PuNi4 (C2/m): calculated and measured properties

Volume
- calculated, r2SCAN: 13.55 Å³/atom
- lab: 13.89 Å³/atom (diffraction)

Density
- calculated, r2SCAN: 11.74 g/cm³
- lab: 11.3 g/cm³ (PuNi4 type, monoclinic, X-ray)